| Compound | Space group | Case | Functional | Remark | Result | lab value |
|---|---|---|---|---|---|---|
| Ba$_2$MgF$_6$ | I4/mmm, no. 139 | +1.5% biaxial strain in the (001) plane | r²SCAN | - | a-axis lattice constant 4.094 Å; lattice constant c 16.13 Å; ρ 5.072 g/cm³; mean nearest-neighbor separation 2.247 Å; shortest bond length from Ba to its first coordination sphere 2.599 Å; longest Ba–neighbour distance in the first coordination sphere 3.179 Å | - |
| TaVRu$_2$ | P4/mmm, no. 123 | on the lattice of ZrVRu2 | r²SCAN | - | average DOS within approximately ±0.2 eV of the Fermi level 0.960 states/eV per atom; mean Fermi velocity ⟨v$_F$⟩ 3.370 10⁵ m/s; spin polarization near the Fermi level 75.92 %; largest atomic spin magnetic moment 1.583 μ_B | - |
| Ti2CrN | R-3m | - | PET-OMat-S (machine-learned potential) | - | formation enthalpy -0.78 eV/atom | - |
| YCuMnGe2 | I-4m2 | - | LDA | - | formation enthalpy -0.46 eV/atom | - |
| TiMoC | Pmn2$_1$, no. 31 | - | PBEsol | without LO-TO splitting | ω$_{max}$(Γ) 696 cm^-1 | - |
| ordered Al$_{0.5}$In$_{0.5}$NbO$_4$ | P2, no. 3 | - | WC | - | calculated band-gap energy 3.28 eV | - |
| SnZrI$_6$ | R$\bar{3}$, no. 148 | - | evGW0@r²SCAN | - | calculated minimum direct band gap 2.488 eV | - |
| Cs$_2$K$_2$ZnP$_2$ | R$\bar{3}$m, no. 166 | - | HSE06 | - | atomic volume 39.2 A^3/atom | - |
| Na$_2$Ga$_2$O$_2$SSe | Pm, no. 6 | +2% biaxial strain in the (001) plane | HSE06 | - | calculated minimum direct band gap 3.579 eV | - |
| BaCF | C2/m, no. 12 | +2.4% biaxial strain in the (001) plane, other dimensions held | PET-MAD-S 1.6 (machine-learned potential) | - | elastic strain energy 8.043 meV per atom; direction-averaged in-plane stress σ$_{ip}$ (positive for tension) 2.338 GPa | - |
| RbMgN$_3$O$_6$ | R3, no. 146 | - | r²SCAN+D3(BJ)-ATM | - | calculated minimum direct band gap 3.134 eV | - |
| Al$_3$PAs$_2$ | I$\bar{4}$m2, no. 119 | -0.8% biaxial strain in the (110) plane | PBEsol0 | - | calculated band-gap energy 2.70 eV | - |
| SrZrO3 | Pnma | +1% biaxial strain in the (001) plane | HSE06 | - | calculated band-gap energy 5.26 eV | - |
| RbCaSbCl$_6$ | P312, no. 149 | - | PBEsol | - | wavenumber of the lowest-lying optical phonon at the Brillouin zone centre (negative if imaginary) 31.04 cm^-1; direction-averaged optical dielectric constant 2.956; polarization-averaged long-wavelength refractive index 1.719; birefringence Δn (n$_e$ − n$_o$) -0.128 | - |
| Al$_4$N$_2$PAs | I$\bar{4}$, no. 82 | - | r²SCAN | without LO-TO splitting | ω$_{max}$(Γ) 614 cm^-1 | - |
| RbIn$_2$TlSe$_4$ | P$\bar{6}$m2, no. 187 | +2% biaxial strain in the (10-10) plane, other dimensions held | PBEsol | - | elastic strain energy 6.173 meV per atom; direction-averaged in-plane stress σ$_{ip}$ (positive for tension) 1.732 GPa | - |
| A15 Cr$_3$Si | - | -2.4% biaxial strain in the (001) plane | PET-OMat-S (machine-learned potential) | - | wavenumber of the lowest-lying optical phonon at the Brillouin zone centre (negative if imaginary) 211.5 cm^-1 | - |
| ordered Ga$_{0.25}$Al$_{0.75}$P$_{0.5}$Sb$_{0.5}$ | P$\bar{4}$m2, no. 115 | +1% uniaxial strain along [001] | r²SCAN | - | atomic volume 24.6 A^3/atom | - |
| ZrTiFeAl$_3$ | R3m, no. 160 | - | PBEsol+DMFT | - | largest long-lived d-shell local moment in the paramagnetic state 1.096 μ_B; max. d-shell μ$_{inst}$ 2.017 μ_B; mass enhancement factor 1.612 | - |
| MoAs | P$\bar{6}$m2, no. 187 | - | rMS-RPBEl | - | atomic volume 16.0 A^3/atom | - |
| LaN | F-43m | - | PBEsol | - | mean κ$_{lat}$ (T = 300 K) 36.61 W/mK; average κ$_L$ at 300 K (isotopically pure) 36.62 W/mK | - |
| ordered BaHf$_{0.5}$Zr$_{0.5}$O$_3$ | Fm$\bar{3}$m, no. 225 | -3% biaxial strain in the (001) plane | HSE06 | without LO-TO splitting | ω$_{max}$(Γ) 902 cm^-1 | - |
| beta-BeO | - | - | PET-OMat-S (machine-learned potential) | - | atomic volume 7.3 A^3/atom | volume = 6.97 Å³/atom (diffraction) |
| As$_2$Se$_3$ | P$\bar{3}$m1, no. 164 | +2.4% biaxial strain in the (0001) plane | rVV10 | - | wavenumber of the lowest-lying optical phonon at the Brillouin zone centre (negative if imaginary) -47.07 cm^-1 | - |